Calculated properties

compound  space group  system  measured  method  result
trigonal Na₂Nb₂Se₃S  P3m1  -  -  GGA-PBEsol  bulk modulus B 71 GPa
tetragonal W₂Mo₅  I4/mmm  -  -  GGA-PBEsol  calculated VBM–CBM gap 0.00 eV
AuCu3-type UIr₃  -  -  -  PET-OMat-S (machine-learned potential)  bulk modulus B 260 GPa
Ag2BiSbSe4  Cmme  -  -  GGA-PBEsol  volume 23.4 Å³/atom
hexagonal WAu₅  P-62m  -  -  RPA@r²SCAN  ΔEf 0.32 eV atom⁻¹
orthorhombic ZrAlGe  Cmcm  -  -  vdW-DF-cx  density of electronic states g(E) within roughly 0.2 eV on either side of the Fermi level 0.462 states/eV per atom
Co3CuNi4  Cm  +3% biaxial strain in the (001) plane, other dimensions held  -  HSE  calculated VBM–CBM gap 0.00 eV
tetragonal FePt₂Zn  P4/mmm  biaxial ε∥ = +2.4%, (001) plane  -  GGA-PBEsol  magnetization M 0.88 μB per atom
tetragonal Sr₄CuAuBi₂  P4/mmm  -  -  GGA-PBEsol  C44 19.00 GPa; ν_VRH 0.256; polycrystalline longitudinal elastic wave velocity vl 3.108 km/s; polycrystalline shear wave velocity 1.781 km/s; θD from the mean sound velocity 189.1 K
InGa2TeSe2  P3m1  -2% biaxial strain in the (0001) plane  -  HSE06+D3  volume 27.9 Å³/atom
hexagonal NbMo₂Se₄Te₂  P-6m2  -  -  LDA  magnetization M 0.00 μB per atom
orthorhombic Ba₂WO₅  Pnma  -  band gap 3.9 eV (powder, UV-vis diffuse reflectance)  HSE  calculated VBM–CBM gap 4.31 eV